Calculated properties

[r²SCAN] VZr2NaF11 [C2/m], point defect Mo_V, 1 in 4 (remark: doubtful): calculated widest gap in the density of states around EF = 1.174 eV
[PBEsol] CaF2 [Pnma], neutral F interstitial, 48-atom cell: calculated widest gap in the density of states around EF = 6.289 eV, calculated energy separation between the highest filled and lowest empty states = 1.273 eV; vs measured: undoped CaF2 (Fm-3m): band gap = 12.0 eV (approximate value)
[HSE06] CuSr2O2Cl [R-3m]: calculated widest gap in the density of states around EF = 4.235 eV, calculated energy separation between the highest filled and lowest empty states = 4.235 eV
[HSE06] KCrC4H4O10 [C2/m]: calculated widest gap in the density of states around EF = 4.912 eV, calculated energy separation between the highest filled and lowest empty states = 4.912 eV, largest atomic spin magnetic moment = 2.873 μB
[r²SCAN] Ag2CdSiS4 [Pmn21], V substituting for Ag, 1 in 8: calculated widest gap in the density of states around EF = 0.636 eV, calculated energy separation between the highest filled and lowest empty states = 0.000 eV; vs measured: undoped Ag2CdSiS4 (Pmn21): band gap = 2.56 eV (powder, diffuse reflectance)
[DD-RSH-CAM] ZnHgSSe [P2221]: calculated widest gap in the density of states around EF = 1.432 eV, calculated energy separation between the highest filled and lowest empty states = 1.432 eV
[HSE06] InGaAl2N4 [I-42m], neutral In vacancy, 40-atom cell: calculated widest gap in the density of states around EF = 0.995 eV, calculated energy separation between the highest filled and lowest empty states = 0.872 eV, net μ_spin per cell = 3 μB, largest atomic spin magnetic moment = 0.556 μB
[HSE03] AlIn3P3As [Pmm2], neutral point defect V_Al, 32-atom cell (remark: doubtful: the moment doesn't fit the electron count, so bands are partly filled on this k-mesh): calculated widest gap in the density of states around EF = 0.737 eV, calculated energy separation between the highest filled and lowest empty states = 0.000 eV, net μ_spin per cell = 1.747 μB, largest atomic spin magnetic moment = 0.280 μB
[HSE06] Ag2CaBaAs2 [P-3m1]: calculated widest gap in the density of states around EF = 0.548 eV, calculated energy separation between the highest filled and lowest empty states = 0.548 eV
[HSE06+D3(BJ)] In5Ga3TeSe7 [Pm], As substituting for Se (site 1 of 7), 14.3% As: calculated widest gap in the density of states around EF = 0.832 eV, calculated energy separation between the highest filled and lowest empty states = 0.000 eV
[r2SCANh] Zn4S3Te [Cm], point defect As_S (site 5 of 6), 1 in 12 (remark: doubtful: the k-mesh, or the interpolation on it, may be too coarse): calculated widest gap in the density of states around EF = 1.275 eV, net μ_spin per cell = 0.000 μB, largest atomic spin magnetic moment = 0.000 μB
[DD-RSH-CAM] TiO2-II [Pbcn], Pt substituting for Ti, 1 in 8: calculated widest gap in the density of states around EF = 4.006 eV, calculated energy separation between the highest filled and lowest empty states = 4.006 eV; vs measured: TiO2 (Pbcn): band gap = 3.18 eV (powder, nanostructure, valence-loss EELS and UV-VIS diffuse reflectance)